{"compound": "hexagonal Ti₄ZnN₃", "space_group": "No. 194", "system": "H interstitial", "method": "DFT-r2SCAN", "single-atom hydrogen binding energy in the host [eV]": 0.40, "lattice volume expansion due to a single hydrogen interstitial [Å3]": -0.8, "ΔM_tot of the cell on adding one H atom [μB]": 0.00}
{"compound": "cubic Rh₃LuC", "space_group": "No. 221", "method": "DFT-r2SCAN", "volume per atom [Å3/atom]": 14.0}
{"compound": "orthorhombic TiGdNaO₄", "space_group": "No. 57", "method": "r²SCAN+U", "formation energy per atom [eV/atom]": -3.25}
{"compound": "Pb2TeO5", "space_group": "C2/c", "method": "DD-r²SCANH with spin-orbit coupling", "theoretical E_gap [eV]": 3.77}
{"compound": "orthorhombic BaCO₃", "space_group": "No. 62", "system": "gap: HSE06", "method": "the Bethe-Salpeter equation (on r²SCAN's bands, from HSE06's gap)", "first optically allowed excitonic transition energy (using the HSE06 bandgap) [eV]": 5.74}
{"compound": "orthorhombic InCd₂AgS₄", "space_group": "No. 31", "method": "DFT-HSE06", "theoretical min. direct gap [eV]": 1.89}
{"compound": "orthorhombic Bi₂Sr₂S₅", "space_group": "No. 62", "method": "r²SCAN+rVV10", "magnetization M [μB/atom]": 0.00}
{"compound": "RbScO2", "space_group": "P63/mmc", "method": "TASK", "theoretical E_gap [eV]": 4.97}
{"compound": "orthorhombic TaBiO₄", "measured": "volume 13.72 Å³/atom (diffraction)", "method": "r²SCANh", "volume per atom [Å3/atom]": 13.8}
{"compound": "rhombohedral perovskite GaLaO₃", "method": "the study of doping limits (r²SCAN, against HSE06's band edges)", "E_CBM − E_pin for n-type doping [eV]": 1.24, "EF − EV at the p-type doping limit [eV]": 1.19}
{"compound": "triclinic V₂FeO₆", "space_group": "No. 2", "method": "r²SCAN+U", "magnetization M [μB/atom]": 0.00}
{"compound": "tetragonal Os₂USi₂", "space_group": "No. 139", "method": "DFT-r2SCAN", "volume per atom [Å3/atom]": 16.7}
{"compound": "rhombohedral ordered GeTe₀.₈₇₅S₀.₁₂₅", "space_group": "No. 160", "method": "r²SCAN+rVV10", "formation energy per atom [eV/atom]": -0.05}
{"compound": "cubic ordered MgTe₀.₇₅S₀.₂₅", "space_group": "No. 215", "method": "a search for surface states (r²SCAN+rVV10)", "theoretical extent of unoccupied surface states into the band gap [eV]": 0.00, "theoretical extent of occupied surface states into the band gap [eV]": 0.14, "theoretical energy range of the band gap covered by surface states [eV]": 0.14}
{"compound": "tetragonal NiSr₂LiN₂", "space_group": "No. 136", "method": "DFT-r2SCAN", "volume per atom [Å3/atom]": 17.5}
{"compound": "delta′-SrSiO₃", "system": "N on the O site", "method": "r²SCAN, against HSE06's band edges", "EC − ED [eV]": 5.34, "depth of the deepest energy level introduced by nitrogen [eV]": 2.23, "acceptor level above the VBM [eV]": 2.23}
{"compound": "Zr2CoCuSn2", "space_group": "P3m1", "method": "r²SCAN+rVV10", "crystal density [g/cm3]": 8.13, "formation energy with respect to competing phases [meV/atom]": -11, "cohesive energy Ec [eV/atom]": 5.16, "density of states at the Fermi energy [per eV per atom]": 0.08}
{"compound": "orthorhombic InScTe₃", "space_group": "No. 36", "system": "(0 1 0)-oriented surface", "method": "DFT-r2SCAN", "surface energy per unit area [J m-2]": 0.03}
{"compound": "rhombohedral SnP₂S₆", "space_group": "No. 146", "method": "HSE06+D3", "magnetization M [μB/atom]": 0.00}
{"compound": "orthorhombic NbScP", "space_group": "No. 62", "method": "DFT-r2SCAN", "modulus of rigidity [GPa]": 96, "Young's modulus [GPa]": 236}
{"compound": "orthorhombic AlLa₃O₆", "space_group": "No. 36", "method": "r²SCAN+U ΔSCF, scaled to measurement", "estimated position of the lowest-energy 4f–5d absorption of trivalent cerium [eV]": 3.05}
{"compound": "monoclinic TaLaO₄", "system": "Cu interstitial", "method": "r²SCAN, against HSE06's band edges", "min(ET − EV, EC − ET) for the deepest defect level [eV]": 2.47}
{"compound": "orthorhombic TaHfB₃", "space_group": "No. 63", "system": "(1 3 1)-oriented surface", "method": "DFT-r2SCAN", "work function φ [eV]": 4.28}
{"compound": "TbScS3", "space_group": "Pnma", "system": "(121) surface", "method": "DFT-r2SCAN", "remark": "4f levels left out", "IP [eV]": 6.18}
{"compound": "Ca2Eu2Mg2N", "space_group": "I41/amd", "system": "neutral N vacancy, N-rich", "method": "r²SCAN+rVV10", "E_f [eV]": 2.65}
{"compound": "Rb2Te3O7", "space_group": "P-1", "method": "DFT-r2SCAN", "magnetization M [μB/atom]": 0.00}
{"compound": "orthorhombic ordered Ta₁.₇₅Nb₀.₂₅W", "space_group": "No. 71", "method": "r²SCAN+rVV10", "modulus of rigidity [GPa]": 71, "Young's modulus [GPa]": 194}
{"compound": "hexagonal Ga₂BaO₄", "space_group": "No. 173", "system": "(101̄1)-oriented surface", "method": "DFT-r2SCAN", "surface energy per unit area [J m-2]": 1.14}
{"compound": "tetragonal CdAs₂", "space_group": "No. 98", "system": "(2 1 1)-oriented surface", "method": "DFT-r2SCAN", "remark": "perhaps lowered by a distortion", "surface energy per unit area [J m-2]": 0.52}
{"compound": "rhombohedral Ni₄CaO₈", "space_group": "No. 166", "method": "r²SCAN+U+rVV10", "incompressibility [GPa]": 110}
{"compound": "orthorhombic AlCa₃As₃", "space_group": "No. 62", "method": "r²SCAN+rVV10", "volume per atom [Å3/atom]": 24.3}
{"compound": "trigonal Mo₂Mg₄O₉", "space_group": "No. 165", "method": "DFT-r2SCAN", "εs": 18.2}